DFT-LDA run on tin(II) oxide (Pmn2₁, No. 31), Hᵢ⁰, biaxial ε∥ = +2.4% on (010), 32 atoms/cell finished: calculated largest gap near EF = 0.964 eV, calculated electronic gap between occupied and empty levels = 0.000 eV; vs experiment: undoped SnO (P4/nmm): band gap 0.7 eV (indirect, approximate)
DFT-LDA run on ordered Si₀.₅Ge₀.₅ (P6₃/mmc, No. 194) finished: calculated largest gap near EF = 0.266 eV, calculated electronic gap between occupied and empty levels = 0.266 eV; vs experiment: Si0.5Ge0.5 (alloy, amorphous): optical gap 1.45 eV (film, hydrogenated a-Si,Ge:H, about 50 at.% Ge, glow discharge, Tauc plot)
PBEsol+D3 run on zinc germanium dinitride (R3̄m, No. 166), V_Zn⁰, 28 atoms/cell (remark: doubtful: the moment doesn't fit the electron count, so bands are partly filled on this k-mesh) finished: calculated largest gap near EF = 1.294 eV, calculated electronic gap between occupied and empty levels = 0.000 eV; vs experiment: undoped ZnGeN2 (Pna21): band gap 3.3 eV (approximate value)
HSE03 run on SnSi₂Ge₃ (Cm, No. 8) finished: calculated largest gap near EF = 0.783 eV, calculated electronic gap between occupied and empty levels = 0.783 eV
HSE run on ordered AlAs₀.₅P₀.₅ (P3m1, No. 156), Al_P⁰ (site 1 of 2), 32 atoms/cell (remark: doubtful) finished: calculated largest gap near EF = 0.556 eV, total magnetic moment per cell = 0.500 μ_B, largest on-site spin moment = 0.054 μ_B
HSE run on Cd8Se5Te3 (Cm), neutral Se vacancy (site 3 of 5), 32-atom cell finished: calculated largest gap near EF = 1.279 eV, calculated electronic gap between occupied and empty levels = 1.279 eV
HSE06@PBE run on ordered Mg₀.₇₅Zn₀.₂₅O (Pm3̄m, No. 221), V_O⁰ (next to 4 Mg and 2 Zn), 32 atoms/cell finished: calculated largest gap near EF = 3.118 eV, calculated electronic gap between occupied and empty levels = 3.118 eV
rev-vdW-DF2 run on BaPbTi₂O₆ (I4mm, No. 107) finished: calculated largest gap near EF = 1.952 eV, calculated electronic gap between occupied and empty levels = 1.952 eV
PBE+D3(BJ) run on ordered W₀.₇₅Mo₀.₂₅S₂ (Pmm2, No. 25) finished: calculated largest gap near EF = 0.793 eV, calculated electronic gap between occupied and empty levels = 0.793 eV; vs experiment: W0.75Mo0.25S2 (alloy, P63/mmc): band gap 2.27 eV (1 layer, 300 K, scanning tunnelling spectroscopy)
GGA-PBEsol run on Sc₄AlInN₆ (C2/m, No. 12), Fᵢ⁰, 48 atoms/cell (remark: doubtful) finished: calculated largest gap near EF = 0.673 eV
DFT-LDA run on WMoS4 (P-6m2), Sb substituting for W, 1 in 4 finished: calculated largest gap near EF = 0.206 eV, calculated electronic gap between occupied and empty levels = 0.000 eV; vs experiment: undoped WMoS4 (alloy, P63/mmc): band gap 1.4 eV (photoluminescence at ambient conditions)
GGA-PBE run on Sr₂PdO₃ (Immm, No. 71), V_Pd⁰, biaxial ε∥ = +3.6% on (001), 30 atoms/cell (remark: doubtful: the moment doesn't fit the electron count, so bands are partly filled on this k-mesh) finished: calculated largest gap near EF = 0.898 eV, calculated electronic gap between occupied and empty levels = 0.000 eV
vdW-DF2 run on WMoS2Se2 (P3m1) finished: calculated largest gap near EF = 0.650 eV, calculated electronic gap between occupied and empty levels = 0.650 eV; vs experiment: WMoS2Se2 (alloy, P63/mmc): optical gap 1.74 eV (nanostructure, UV-Vis absorbance)
r²SCAN run on CuSnF₆ (P1̄, No. 2) finished: calculated largest gap near EF = 1.394 eV, calculated electronic gap between occupied and empty levels = 1.014 eV
r²SCAN run on Zn₄Si₃GeN₈ (P1, No. 1), V_Si⁰ (site 2 of 3), 32 atoms/cell finished: calculated largest gap near EF = 1.714 eV, calculated electronic gap between occupied and empty levels = 0.611 eV
HSE06@PBE run on MgTaNbO₆ (P4₂nm, No. 102) finished: calculated largest gap near EF = 4.388 eV, calculated electronic gap between occupied and empty levels = 4.388 eV